Computed values

When the (10-10) surface of Sr2Au3Ga6 (space group P-62m) (6.8 Å film) is calculated with PBEsol, the DOS near EF (about ±0.2 eV) is 0.397 states/eV per atom.
We ran PBEsol on monoclinic Sc₆As₂Te₃Se (space group C2/m) and found that its DOS near EF (about ±0.4 eV) is 0.488 states/eV per atom.
When the (112̄0) face of rhombohedral AgMgCl₃ (space group R3̄) (t_film = 13.0 Å) is calculated with PBEsol, the E_surf is 0.23 J m-2.
When the (100) face of orthorhombic barium zincate (space group Pna2₁) (t_film = 12.6 Å) is calculated with optB88-vdW (remark: doubtful: it includes the strain energy of another functional's geometry), the E_surf is 0.61 J m-2.
When La5Ga4Al (space group P4/mmm) is calculated with r2SCAN, the a-axis lattice constant is 3.769 angstrom, the unit-cell parameter c is 19.00 angstrom, the crystal density is 6.154 g/cm³, the average nearest-neighbor distance is 3.268 angstrom and the minimum nearest-neighbour distance is 3.262 angstrom.
When germanium at the tin position (site 1 of 2) in orthorhombic SnMgO₂ (space group Pmm2) (1 out of 6) is calculated with HSE06, the computed width of the largest electronic gap close to EF is 1.991 eV and the computed E_gap (HOMO-LUMO) is 1.991 eV.
We ran r2SCANh on germanium at the lead position (8-fold site) in antiferroelectric PZO (1 out of 8) and found that its computed width of the largest electronic gap close to EF is 3.653 eV and its computed E_gap (HOMO-LUMO) is 3.653 eV.
When the (101̄0) face of rhombohedral AlCoF₆ (space group R3̄) (t_film = 4.3 Å) is calculated with LDA, the magnetization M is 0.42 μB per atom.
When tetragonal TlKCl₄ (space group I4₁/a) is calculated with PBEsol, the volume per atom is 29.8 Å3/atom. Experimentally, it has a volume of 30.33 Å³/atom (diffraction).
We ran MS-PBEl on the (0001) surface of Sc4Co2Cu (space group R-3m) (21.1 Å film) and found that its DOS near EF (about ±0.2 eV) is 0.717 states/eV per atom.
We ran vdW-DF-cx on a neutral selenium vacancy (site 2 of 5) in monoclinic ordered CdSe₀.₈₇₅Te₀.₁₂₅ (space group Pm) (32-atom supercell, referenced to the pure elements) (remark: doubtful: it includes the strain energy of another functional's geometry) and found that its ΔEf is 2.89 eV.
We ran HISS on the (100) surface of Zn2Ge3O8 (space group C2/m) (4.8 Å film) and found that its computed minimum vertical band gap is 5.686 eV.
When Ge substituting for As in Ga4P3As (space group I-42m) (1 in 4) is calculated with LDA, the computed width of the largest electronic gap close to EF is 1.069 eV and the computed E_gap (HOMO-LUMO) is 0.000 eV. Experimentally, GaP0.75As0.25 (alloy, F-43m) has a band gap of 2.12 eV (300 K, indirect, single-crystal epitaxial film, optical measurement).
When the neutral carbon interstitial in tetragonal Cu₂AgY₅ (space group I4/mcm) (32-atom supercell, referenced to the pure elements) is calculated with OFR2 (remark: doubtful: it includes the strain energy of another functional's geometry), the ΔEf is -0.43 eV.
We ran r2SCAN on tetragonal InAu₅Ge (space group P4/mmm) and found that its DOS near EF (about ±0.4 eV) is 0.304 states/eV per atom.
We ran r2SCAN on a neutral iron-on-cobalt antisite (next to 6 Co, 6 Fe and 2 Ga) in orthorhombic GaCo₆Fe₅ (space group Immm) (24-atom supercell, referenced to the pure elements) and found that its ΔEf is 0.49 eV.
When the (110) face of orthorhombic AlY₃N (space group Cmcm) (t_film = 6.8 Å) is calculated with r2SCAN, the average nearest-neighbor distance is 2.426 angstrom, the film thickness t from the outermost nuclear positions is 5.931 angstrom and the minimum nearest-neighbour distance is 2.222 angstrom.
When tetragonal Co₅Rh₄ (space group I4/mmm) is calculated with r2SCAN+rVV10, the DOS near EF (about ±0.4 eV) is 0.910 states/eV per atom, the DOS spin polarization near EF is -44.33 % and the largest single-site spin moment (m_max) is 2.143 μB.
When the (001) face of rock-salt gadolinium bismuthide (t_film = 15.7 Å) is calculated with PBEsol, the largest single-site spin moment (m_max) is 6.787 μB.
When selenium at the tin position in rutile tin dioxide (1 out of 8) is calculated with r2SCAN, the ΔE_sub is 4.98 eV.
We ran HSE06 on CaIrP (space group P213) and found that its DOS near EF (about ±0.4 eV) is 0.180 states/eV per atom.
When a two-dimensional (2D) nanosheet of monoclinic ordered WS₁.₅Te₀.₅ (space group C2/m) (3-layer-thick film) is calculated with HSE06+D3(BJ), the computed band-gap energy is 1.27 eV.
When the (112̄0) face of rhombohedral Co₂RuLa (space group R3m) (t_film = 6.2 Å) is calculated with AM05 (remark: doubtful: it includes the strain energy of another functional's geometry), the E_surf is 2.03 J m-2.
We ran r2SCAN+rVV10 on hexagonal VMo₃S₆Se₂ (space group P6̄m2) and found that its DOS near EF (about ±0.4 eV) is 0.057 states/eV per atom, its DOS spin polarization near EF is -31.85 % and its largest single-site spin moment (m_max) is 1.027 μB.
When zinc at the indium position in trigonal In₃Ag₂RhLa₃ (space group P31m) (1 out of 9) is calculated with PET-OMAD-S (machine-learned potential), the ΔE_sub is 0.57 eV.
When tetragonal InPd₈ (space group I4/mmm) is calculated with PBEsol, the ΘD (elastic) is 293.3 K.
When gold at the zinc position in tetragonal ZnLa₂BaO₅ (space group I4/mcm) (1 out of 4) is calculated with r2SCAN, the ΔE_sub is 4.38 eV.
When a (001) film of Y3AlSe2 (about 13 Å thick (on the ordered crystal's own axes), with Lu for the outermost Y) is calculated with HSE06, the work function Φ is 2.84 eV.
We ran r2SCAN+SOC on the (112̄0) face of rhombohedral chromium diboride (space group R3̄m) (t_film = 5.8 Å) (remark: doubtful) and found that its work function Φ is 5.15 eV. In the lab, CrB2 (P6/mmm) shows a work function of 3.36 eV (thermionic constant term, thermionic emission).
When phosphorus at the sulfur position (next to 4 Sc) in tetragonal AgSc₅S₈ (space group I4̄m2) (1 out of 16) is calculated with HSE06, the ΔE_sub is 3.43 eV.
When tetragonal Ru₅NbTa₂Ti₂ (space group P4/mmm) is calculated with PBEsol, the DOS near EF (about ±0.2 eV) is 0.577 states/eV per atom, the G_Hill is 97.93 GPa, the Hill-averaged Young's modulus is 259.0 GPa, the elastic constant C11 is 429.2 GPa, the elastic constant C12 is 140.3 GPa and the elastic constant C13 is 165.6 GPa.
When phosphorus at the sulfur position (site 2 of 6) in trigonal Zn₅Cd₃S₆Te₂ (space group P3m1) (1 out of 18) is calculated with optPBE-vdW (remark: doubtful: it includes the strain energy of another functional's geometry), the ΔE_sub is 2.06 eV.